DFT results

| crystal | space group | system | method | remark | result | experimental value |
|---|---|---|---|---|---|---|
| Sr2HgO2Cl2 | C2/m | biaxial ε∥ = -1%, (001) plane | r²SCAN | doubtful: two programs disagree under PBEsol | lattice parameter a 11.80 angstrom; minimum first-shell distance around Hg 1.982 angstrom; longest Hg bond length in the first coordination shell 1.982 angstrom | - |
| AlN | F-43m | +0.75% uniaxial strain along [111] | r²SCAN | - | lattice parameter a 4.375 angstrom; ρ 3.251 g/cc; average nearest-neighbour interatomic distance 1.893 angstrom; minimum first-shell distance around Al 1.893 angstrom; longest Al bond length in the first coordination shell 1.900 angstrom; average lateral strain -0.103 % | unstrained AlN (P63mc): density 3.255 g/cm³; unstrained AlN (zincblende, F-43m): a = 4.38 Å (298 K) |
| Hf2V3Pt | R-3m | -1.5% strain applied along the [0001] axis | r²SCAN | - | lattice parameter a 5.107 angstrom; lattice constant c 12.90 angstrom; ρ 12.05 g/cc; average nearest-neighbour interatomic distance 2.710 angstrom; minimum first-shell distance around Hf 2.997 angstrom; longest Hf bond length in the first coordination shell 3.229 angstrom | - |
| cesium telluride (Cs2Te) | Pnma | - | r²SCAN | - | lattice parameter a 9.406 angstrom; lattice constant b 5.850 angstrom; lattice constant c 11.61 angstrom; ρ 4.091 g/cc; average nearest-neighbour interatomic distance 3.810 angstrom; average distance between Cs and its 4 nearest neighbours 3.920 angstrom | a = 9.512, b = 5.838, c = 11.748 Å (on the paper's own axes), density 4.3 g/cm³ (pycnometric) |
| Cs2K2BeAs2 | R-3m | - | r²SCAN | - | lattice parameter a 5.815 angstrom; lattice constant c 28.18 angstrom; ρ 3.036 g/cc; average nearest-neighbour interatomic distance 2.938 angstrom | - |
| hexagonal niobium diboride | - | - | r²SCAN | - | lattice parameter a 3.103 angstrom; lattice constant c 3.322 angstrom; ρ 6.867 g/cc; average nearest-neighbour interatomic distance 2.008 angstrom; minimum first-shell distance around Nb 2.443 angstrom; longest Nb bond length in the first coordination shell 2.443 angstrom | a = 3.11, c = 3.268 Å (AlB2 type), density 6.97 g/cm³ (hexagonal) |
| Pd4Ni | C2/m | - | GGA-PBEsol | - | lattice parameter a 4.697 angstrom; lattice constant b 2.716 angstrom; lattice constant c 10.98 angstrom; ρ 11.60 g/cc; average nearest-neighbour interatomic distance 2.620 angstrom; average distance between Pd and its 12 nearest neighbours 2.713 angstrom | - |
| FrIrF6 | R-3 | - | r²SCAN | doubtful: two programs disagree under PBEsol | lattice parameter a 7.968 angstrom | - |
| zirconium diselenide (ZrSe2) | Cmc2_1 | - | r2SCAN+D3(BJ) | - | lattice parameter a 3.793 angstrom; lattice constant b 6.556 angstrom; lattice constant c 12.50 angstrom; ρ 5.323 g/cc; average nearest-neighbour interatomic distance 2.688 angstrom; average distance between Se and its 3 nearest neighbours 2.690 angstrom | ZrSe2 (hexagonal, P-3m1): density 5.48 g/cm³ |
| MgCdZn2Te4 | Amm2 | - | r²SCAN | - | lattice parameter a 4.448 angstrom; lattice constant b 8.883 angstrom; lattice constant c 12.74 angstrom; ρ 5.132 g/cc; average nearest-neighbour interatomic distance 2.702 angstrom | - |
| Al4PAs2Sb | P-42m | +1.2% strain applied along the [110] axis | r²SCAN | - | lattice parameter a 5.787 angstrom; lattice constant c 5.716 angstrom; ρ 3.562 g/cc; average nearest-neighbour interatomic distance 2.457 angstrom; minimum first-shell distance around Al 2.417 angstrom; longest Al bond length in the first coordination shell 2.606 angstrom | - |
| Zr2WN3 | C2/m | - | r²SCAN | - | lattice parameter a 5.501 angstrom; lattice constant b 9.584 angstrom; lattice constant c 3.154 angstrom; ρ 9.957 g/cc; average nearest-neighbour interatomic distance 2.222 angstrom; average distance between W and its 6 nearest neighbours 2.247 angstrom | - |